Computed values

We ran r²SCAN on Ba2Fe2O7 (R3m, No. 160) (remark: the magnetic order is undecided) and found that its magnetic moment is 0.00 μB per atom.

When Hf3N (R-3c) is calculated with r2SCAN+rVV10, the magnetic moment is 0.00 μB per atom.

When Heusler LiAg2In (Fm-3m) is calculated with r²SCAN, the magnetic moment is 0.00 μB per atom.

When Na2Pb2S3 (R-3m) is calculated with r2SCAN+rVV10, the magnetic moment is 0.00 μB per atom.

When HfZr2Ir3 (Immm, No. 71) is calculated with r²SCAN, the magnetic moment is 0.00 μB per atom.

When Na2BSO4F3 (P-1) is calculated with r2SCAN+rVV10, the magnetic moment is 0.00 μB per atom.

We ran r²SCAN on SrCoO3 (C2/m, No. 12) and found that its magnetic moment is 0.20 μB per atom. Experiment gives SrCoO3 (cubic perovskite, Pm-3m) a saturation moment per atom of 0.5 μB.

When Pb2OF2 (P42/nmc, No. 137) is calculated with r2SCAN+rVV10, the magnetic moment is 0.00 μB per atom.

When Ag16Zn8GeSi7Se32 (I-4) is calculated with r2SCANh, the magnetic moment is 0.00 μB per atom.

When Sr3Al3Si2 (Cmcm, No. 63) is calculated with r²SCAN, the magnetic moment is 0.00 μB per atom.

When La2Ir2Sn (P4/mbm, No. 127) is calculated with r2SCAN+rVV10, the magnetic moment is 0.00 μB per atom.

We ran rev-vdW-DF2 on NbTe3 (P21/m, No. 11) and found that its magnetic moment is 0.00 μB per atom.